First-principles data

formula & symmetry & functional & result & experimental value \\
\hline
Ga$_{2}$PSb & P-4m2 & SevenNet-0 (machine-learned potential) & stiffness matrix element C44 21.47 GPa; Poisson's ratio (Voigt–Reuss–Hill average) 0.338; hardness (Vickers, empirical estimate) 2.954 GPa; longitudinal wave speed c$_{L}$ in a polycrystal 4.035 km s⁻¹; transverse sound velocity v$_{t}$ of the polycrystalline aggregate 1.998 km s⁻¹; elastic-constant Debye temperature T$_{D}$ 229.1 K & - \\
BiNbLi$_{2}$O$_{6}$ & R3 & SevenNet-l3i5 (machine-learned potential) & stiffness matrix element C44 8.15 GPa; Poisson's ratio (Voigt–Reuss–Hill average) 0.371; longitudinal wave speed c$_{L}$ in a polycrystal 4.100 km s⁻¹; transverse sound velocity v$_{t}$ of the polycrystalline aggregate 1.855 km s⁻¹; elastic-constant Debye temperature T$_{D}$ 269.2 K & - \\
L12-ordered PdFe$_{3}$ & - & revPBE & stiffness matrix element C44 50.35 GPa; largest on-site spin moment 2.751 μ_B; Poisson's ratio (Voigt–Reuss–Hill average) 0.453 & - \\
SC16 AlAs & - & DFT-PBEsol & stiffness matrix element C44 44.55 GPa; Poisson's ratio (Voigt–Reuss–Hill average) 0.251; hardness (Vickers, empirical estimate) 6.459 GPa; longitudinal wave speed c$_{L}$ in a polycrystal 5.647 km s⁻¹; transverse sound velocity v$_{t}$ of the polycrystalline aggregate 3.254 km s⁻¹; elastic-constant Debye temperature T$_{D}$ 390.3 K & AlAs (F-43m): Knoop hardness = 5 GPa, longitudinal speed of sound = 5.7 km/s (approximate, derived from GaAs/AlAs superlattice line frequencies with elastic model, along growth axis, Raman folded acoustic phonons); AlAs (sphalerite, F-43m): Debye temperature = 417 K; AlAs (zincblende, F-43m): Poisson's ratio = 0.3 \\
In$_{3}$PBi$_{2}$ & P3m1 & PET-OMat-S (machine-learned potential) & stiffness matrix element C44 13.28 GPa; Poisson's ratio (Voigt–Reuss–Hill average) 0.299; longitudinal wave speed c$_{L}$ in a polycrystal 2.974 km s⁻¹; transverse sound velocity v$_{t}$ of the polycrystalline aggregate 1.593 km s⁻¹; elastic-constant Debye temperature T$_{D}$ 161.3 K & - \\
AlCuNiRu & P4mm & MACE-MPA-0 (machine-learned potential) & stiffness matrix element C44 120.9 GPa; Poisson's ratio (Voigt–Reuss–Hill average) 0.338; longitudinal wave speed c$_{L}$ in a polycrystal 5.644 km s⁻¹; transverse sound velocity v$_{t}$ of the polycrystalline aggregate 2.791 km s⁻¹; elastic-constant Debye temperature T$_{D}$ 402.8 K & - \\
In7GaAsSb7 & R3m & PET-OMat-S (machine-learned potential) & stiffness matrix element C44 14.70 GPa; Poisson's ratio (Voigt–Reuss–Hill average) 0.308; hardness (Vickers, empirical estimate) 2.583 GPa; longitudinal wave speed c$_{L}$ in a polycrystal 3.392 km s⁻¹; transverse sound velocity v$_{t}$ of the polycrystalline aggregate 1.787 km s⁻¹; elastic-constant Debye temperature T$_{D}$ 182.1 K & - \\
ZnHg$_{6}$S$_{7}$ & I-4m2 & MACE-MPA-0 (machine-learned potential) & stiffness matrix element C44 25.06 GPa & - \\
ilmenite-type NbNaO$_{3}$ & - & MACE-MPA-0 (machine-learned potential) & stiffness matrix element C44 23.17 GPa; Poisson's ratio (Voigt–Reuss–Hill average) 0.277; longitudinal wave speed c$_{L}$ in a polycrystal 5.358 km s⁻¹; transverse sound velocity v$_{t}$ of the polycrystalline aggregate 2.974 km s⁻¹; elastic-constant Debye temperature T$_{D}$ 414.0 K & - \\
ZnHgSSe & R3m & Stillinger-Weber (force field) & stiffness matrix element C44 25.63 GPa & - \\
SnPbS$_{2}$ & R-3m & DFT (LDA) & stiffness matrix element C44 57.41 GPa; Poisson's ratio (Voigt–Reuss–Hill average) 0.255; longitudinal wave speed c$_{L}$ in a polycrystal 4.104 km s⁻¹; transverse sound velocity v$_{t}$ of the polycrystalline aggregate 2.354 km s⁻¹; elastic-constant Debye temperature T$_{D}$ 270.7 K & - \\
Hf$_{2}$CN & P4/mmm & SevenNet-0 (machine-learned potential) & stiffness matrix element C44 107.0 GPa; Poisson's ratio (Voigt–Reuss–Hill average) 0.283; longitudinal wave speed c$_{L}$ in a polycrystal 5.712 km s⁻¹; transverse sound velocity v$_{t}$ of the polycrystalline aggregate 3.143 km s⁻¹; elastic-constant Debye temperature T$_{D}$ 454.2 K & - \\
Ga$_{3}$InSe$_{4}$ & P3m1 & rVV10 & stiffness matrix element C44 9.79 GPa; Poisson's ratio (Voigt–Reuss–Hill average) 0.265 & - \\
NbSi$_{5}$C$_{6}$ & P3m1 & PET-OMat-S (machine-learned potential) & stiffness matrix element C44 11.14 GPa & - \\
HfBaO$_{2}$F$_{2}$ & R3m & SevenNet-0 (machine-learned potential) & stiffness matrix element C44 60.82 GPa & - \\
Cd$_{2}$AsH & P4/mmm & PW91 & stiffness matrix element C44 13.11 GPa & - \\